Computed values

Q: What does vdW-DF-cx give for ZrWO4 (space group P4/mmm)?
A: The atomic volume is 10 A^3/atom.

Q: What does SevenNet-0 (machine-learned potential) give for rhombohedral Th3Au4 (space group R-3)?
A: The formation enthalpy is -0.7 eV atom⁻¹.

Task: estimate the PBE result for rocksalt AlAs (-1.5% isotropic strain within the (001) plane).
Answer: atomic volume 18 A^3/atom
Experiment gives unstrained AlAs (F-43m) a volume of 22.67 Å³/atom (diffraction).

Task: estimate the r2SCAN+SOC result for trigonal MgZnAsF (space group P3m1).
Answer: calculated band gap 0.9 eV

Q: What does PBE give for MnP-type FeAs (+2.4% biaxial strain in (010), no Poisson relaxation) (remark: doubtful)?
A: The electronic density of states near the Fermi level (within about 0.2 eV) is 0.255 states/eV per atom and the strain energy is 14.92 meV/atom.

Task: estimate the PBEsol result for tetragonal NiAl2 (space group I4/mmm).
Answer: electronic density of states near the Fermi level (within about 0.2 eV) 0.262 states/eV per atom and average Fermi velocity 7.944 10⁵ m/s

Q: What does PBEsol give for trigonal AgInOS (space group P3m1)?
A: The electronic density of states near the Fermi level (within about 0.2 eV) is 0.393 states/eV per atom and the average Fermi velocity is 2.931 10⁵ m/s.

Q: What does PBE give for tetragonal AgZr2 (space group I4/mmm)?
A: The electronic density of states near the Fermi level (within about 0.2 eV) is 0.632 states/eV per atom and the average Fermi velocity is 4.044 10⁵ m/s.

Q: What does PBEsol give for rhombohedral Ni2CuSn (space group R3m) (+2% isotropic strain within the (0001) plane)?
A: The atomic volume is 13 A^3/atom.
Experiment gives unstrained Ni2CuSn (Fm-3m) a volume of 13.05 Å³/atom (diffraction).

Task: estimate the PBE result for orthorhombic HfTa2NbC4 (space group Cmmm) (uniaxially strained by -3% along [100]).
Answer: lattice constant a 6.198 angstrom, b 9.066 angstrom, cell length c 3.225 angstrom, density 12.49 g/cm3, ⟨d_NN⟩ 2.232 angstrom and minimum first-shell distance around Hf 2.254 angstrom

Task: estimate the PET-OMAD-S (machine-learned potential) result for InGaSb2 (space group P3m1) (-3% uniaxial strain along [11-20]).
Answer: strain energy 5.218 meV/atom and uniaxial stress σ (positive in tension) -1.778 GPa

Task: estimate the PBE+U result for monoclinic La2CdVO6 (space group P21/c).
Answer: lattice constant a 5.638 angstrom, b 5.951 angstrom, cell length c 9.901 angstrom and conventional-cell β 124.3 deg

Q: What does PBE give for cubic V2HfSi (space group Fm-3m) (remark: doubtful)?
A: The atomic volume is 15 A^3/atom.

Task: estimate the PBEsol result for monoclinic ordered ZrS0.5Se1.5 (space group C2) (constrained to the Sn2SSe3 lattice).
Answer: calculated smallest valence-to-conduction band gap at the same k-point 1.641 eV

Q: What does HSE06 give for orthorhombic Ca3ZnF8 (space group Cmmm) (-3.6% isotropic strain within the (100) plane)?
A: The calculated band gap is 8.1 eV.

Q: What does HSE06 give for an isolated sheet of PbTiO3?
A: The E_vac − E_VBM is 5.5 eV.

Task: estimate the PBEsol result for orthorhombic MgZnHgTe3 (space group C222).
Answer: m_e* 0.07 m₀

Q: What does GW (G₀W₀@LDA) give for hexagonal NaFeN (space group P63mc) (-0.5% isotropic strain within the (10-10) plane)?
A: The calculated smallest valence-to-conduction band gap at the same k-point is 0.700 eV.

Q: What does MACE-MPA-0+D3(BJ) (machine-learned potential) give for NaLiTaNbS6 (space group R3)?
A: The atomic volume is 20 A^3/atom.

Q: What does PBEsol give for cubic LiPtAgGa (space group F-43m)?
A: The density is 10.69 g/cm3, the ⟨d_NN⟩ is 2.676 angstrom, the lattice constant a is 6.179 angstrom and the mean distance between the lithium site and the 8 closest atoms is 2.676 angstrom.

Task: estimate the PBE result for tetragonal Mn6Ga2CN (space group P4/mmm) (uniaxially strained by -2.25% along [001]).
Answer: average transverse strain 0.460 %

Task: estimate the PBE+D3(BJ) result for trigonal NbSTe (space group P3m1).
Answer: density 6.402 g/cm3, ⟨d_NN⟩ 2.601 angstrom, lattice constant a 3.441 angstrom, cell length c 25.56 angstrom and mean distance between the niobium site and the 6 closest atoms 2.632 angstrom

Task: estimate the PET-MAD-S 1.6 (machine-learned potential) result for tetragonal In2S2Te (space group I4/mmm).
Answer: atomic volume 24 A^3/atom

Task: estimate the PBEsol result for rhombohedral Li2MnTa3O8 (space group R3m) (uniaxially strained by +3% along [0001]).
Answer: average transverse strain -0.685 %